With DFT-PBE, we obtain for α-Sn in Fd-3m (at 6 GPa) an atomic volume of 32.6 Å³ per atom. Experiment gives Sn (Fd-3m) at ambient pressure a volume of 34.19 Å³/atom (diffraction).
With PBE+D3(BJ), we obtain for AuGaCl4 in C2/m (remark: doubtful) a mh* (harmonic average over directions) of 3.205 m0.
With r2SCAN+rVV10, we obtain for WMo3Te8 in P-6m2 (+1% uniaxial strain along [1-100]) a computed energy gap of 0.80 eV.
Calculations on the zirconium lead oxide ZrPb2O6 in C222 with DFT-PBE (remark: doubtful) yield a mh* (harmonic average over directions) of 7.090 m0.
Calculations on ordered Ge0.375Si0.625 in Pmm2 (+4.5% (001) biaxial strain) with Tersoff (force field) yield a lowest q = 0 optical phonon frequency ν_opt (minus sign if imaginary) of 121.0 cm^-1.
With MEAM (force field), we obtain for intermetallic MnFe3 in P2/m a lowest q = 0 optical phonon frequency ν_opt (minus sign if imaginary) of 112.5 cm^-1.
With rev-vdW-DF2, we obtain for h-BN in P63/mmc (at 4 GPa) a lowest q = 0 optical phonon frequency ν_opt (minus sign if imaginary) of 54.11 cm^-1.
Calculations on the titanium tin selenide TiSnSe4 in P3m1 (P3m1 ordering, 50% unlike pairs) with MACE-MPA-0 (machine-learned potential) (remark: doubtful: it includes the strain energy of another functional's geometry) yield an energy per atom referenced to the P3m1-ordered phase with 0% unlike pairs of 5.711 meV/atom.